First-principles data

phonons at Γ and the response to a field (r2SCAN+rVV10) run on ZnPdF6 (R-3) finished: low-frequency dielectric constant used as input to AMSET = 6.3, effective polar-optical-phonon (POP) energy = 45 meV
r²SCAN run on 1:2 ordered perovskite barium zinc tantalate finished: bulk elastic modulus = 152 GPa
Boltzmann equation in PET-OMat, on a structure that the potential relaxed and DFT didn't run on Nd2SnTe (I4_1/amd), temperature: 300 (remark: without scattering by electrons; metallic, and in good metals electrons carry most of the heat; the lattice part leaves out scattering by electrons, so may be too high) finished: average lattice thermal conductivity at 300 K from the Boltzmann transport equation with a machine-learned potential = 17.75 W m⁻¹ K⁻¹, lattice thermal conductivity along the most conductive direction at 300 K from the Boltzmann transport equation with a machine-learned potential = 19.65 W m⁻¹ K⁻¹, lowest principal lattice thermal conductivity (LTC) at 300 K from a phonon BTE calculation with a machine learning potential (MLP) = 13.95 W m⁻¹ K⁻¹, κL,max/κL,min at 300 K (MLIP, BTE) = 1.41, isotopically pure mean κL at 300 K (MLIP, BTE) = 18.78 W m⁻¹ K⁻¹, κL along a at 300 K (MLIP, BTE) = 19.65 W m⁻¹ K⁻¹
r²SCAN run on Ag2GeTeSe2 (Imm2) finished: net spin moment = 0.00 μB per atom
GGA-PBEsol run on HfTaPd6 (P4/mmm) finished: mean atomic volume = 15.3 A^3/atom
r²SCAN run on nickel(II) tungstate (P2/c) finished: net spin moment = 0.00 μB per atom
the Boltzmann equation for a metal (on r2SCAN's electron-phonon coupling, with PBEsol's spin-orbit correction) run on Nb2ReB2 (P4/mbm) finished: electron mean free path λ at 300 K (r2SCAN, with any SOC correction) = 7.2 nm, resistivity due to phonon scattering at 300 K, calculated with the r2SCAN functional and any correction for spin-orbit interaction = 22.25 μΩ cm, r2SCAN resistivity of a square wire of width 8 nm at 300 K, including any spin-orbit correction = 36.2 μΩ cm, Drude relaxation time at 300 K = 12.16 fs, ratio of worst-direction to best-direction resistivity in r2SCAN, after any SOC correction = 1.14, phonon-limited resistivity at 300 K along the most conductive direction (r2SCAN, with any spin-orbit correction) = 20.38 μΩ cm
HSE run on distrontium cerate (Pbam) finished: theoretical Eg^dir = 4.27 eV
DD-r2SCANH with spin-orbit coupling run on CdBeSe2 (I-42d) finished: theoretical energy gap = 3.17 eV
PBE0 run on monoclinic hafnium dioxide (remark: without LO-TO splitting) finished: top zone-centre optical mode = 775 cm^-1; vs experiment: highest zone-centre phonon = 774 cm⁻¹ (monoclinic, highest Raman-active mode, Raman spectroscopy)
strained cells' stresses (r2SCAN) run on Hg2GeSiP4 (I-4) finished: longitudinal modulus used as AMSET input = 137 GPa
derived from displacements and Berry phases for the dielectric response (r2SCAN+U) run on CuNiMnO4 (Imma) finished: wavenumber of the lowest infrared-active vibration = 89 cm^-1
r2SCAN+U run on NaFeSnO4 (Pmc21) (remark: without scattering by spins) finished: a-axis lattice thermal conductivity κ_lat at 300 K (r2SCAN+U, phonon BTE) = 11.62 W m⁻¹ K⁻¹, r2SCAN+U phonon thermal conductivity in the b direction at 300 K from the Boltzmann transport equation = 4.47 W m⁻¹ K⁻¹, c-axis lattice thermal conductivity at 300 K from the Boltzmann transport equation with r2SCAN+U = 4.38 W m⁻¹ K⁻¹, maximum directional κL at 300 K from the r2SCAN+U phonon Boltzmann transport equation = 11.62 W m⁻¹ K⁻¹, r2SCAN+U BTE mean phonon thermal conductivity at 300 K neglecting phonon-isotope scattering = 6.88 W m⁻¹ K⁻¹
r2SCANh run on monoclinic aluminium niobate finished: theoretical Eg^dir = 5.19 eV, theoretical Eg (with SOC) = 4.95 eV, D_calc = 4.36 g cm⁻³, formation energy with respect to competing phases = -28 meV/atom
HSE run on Mn2GaPaO6 (R3) finished: theoretical Eg^dir = 3.77 eV, theoretical Eg (with SOC) = 3.64 eV
r2SCAN+rVV10 run on HfZn2Ga (P4/mmm) finished: hyperbolic bandwidth = 0.00 eV, C* value in CIELAB colour space = 6, L* value = 76, a* = -5, CIE b* = -4, lowest plasma energy Ep over electric-field directions = 5.04 eV
Boltzmann equation in the hybrid HSE06, with Al's mass set to 115.6 run on Cu2Al2SeS3 (C2), temperature: 300, mass of: Al, mass: 115.6 finished: direction-averaged lattice thermal conductivity κ_lat at 300 K from the HSE06 phonon BTE with one element's atomic mass altered = 8.53 W m⁻¹ K⁻¹, κL along the highest-κL direction with one element's mass modified (BTE, HSE06, 300 K) = 9.48 W m⁻¹ K⁻¹, lattice thermal conductivity along the least conductive direction at 300 K (BTE, HSE06, atomic mass of one element changed) = 7.86 W m⁻¹ K⁻¹, ratio of maximum to minimum directional lattice thermal conductivity at 300 K from the Boltzmann transport equation with HSE06 and a modified atomic mass for one element = 1.21, directionally averaged lattice thermal conductivity of the isotopically pure crystal at 300 K from the Boltzmann transport equation using HSE06, with an altered atomic mass for one element = 8.57 W m⁻¹ K⁻¹, average phonon linewidth-to-frequency ratio at 300 K from the HSE06 Boltzmann transport equation with the mass of one element altered = 2.48 %
strained cells' stresses (r2SCAN) run on InGaSnO5 (P2/m) finished: longitudinal modulus used as AMSET input = 243 GPa
r²SCAN run on ThAuSi (P-6m2) finished: spread of SC gap Δ(k) over the FS, r2SCAN = 38 %, ξ0 (clean limit, r2SCAN) = 35 nm, r2SCAN London penetration depth λL in the clean limit = 83 nm, electron–phonon coupling constant times mean square phonon energy = 144.8 meV², Allen-Dynes logarithmic average frequency ωln calculated with the r2SCAN functional = 6.8 meV
rev-vdW-DF2 run on KCuSe2 (Pnma) finished: mean atomic volume = 23.7 A^3/atom
r²SCAN run on scheelite-type lutetium arsenate finished: bulk elastic modulus = 170 GPa
r2SCAN with the coupling to phonons run on skutterudite-type nickel triphosphide finished: r2SCAN electronic specific heat coefficient γ, including any spin-orbit correction = 7.39 mJ/(mol K²)
r²SCAN run on BiSbTe2S (R3m) finished: modulus of rigidity = 14 GPa, elastic modulus = 34 GPa
r²SCAN run on LiCuIn2Te4 (I-4) finished: modulus of rigidity = 16 GPa, elastic modulus = 42 GPa
perturbation theory (r2SCAN) run on Cd3Se2S (Cmc2_1) finished: high-frequency dielectric constant used as input to AMSET = 6.0
HSE run on CaVO2 (R-3m), temperature: 300 finished: Γ_4ph/Γ_total of heat-carrying modes (300 K, BTE, HSE06) = 5.5 %, thermal-conductivity-weighted median phonon mean free path at 300 K from HSE06 BTE calculations = 47.3 nm
r²SCAN run on Hf3CAs (Cmcm) finished: mean atomic volume = 16.5 A^3/atom
r²SCAN run on Sr3Ga8 (Immm), (114) facet finished: surface energy σ = 0.79 J/m^2
r²SCAN run on AgZn2BO4 (I-42m), (103) surface finished: surface energy σ = 0.95 J/m^2
r²SCAN run on Mg2AlAsN4 (Pmn2_1) finished: net spin moment = 0.00 μB per atom
r2SCAN+U run on CaMnSi2O6 (C2/c) finished: mean atomic volume = 11.6 A^3/atom; vs experiment: volume = 11.65 Å³/atom (diffraction)
r²SCAN run on CaMg2As2 (P-3m1), (10-11) facet finished: ionisation energy = 3.99 eV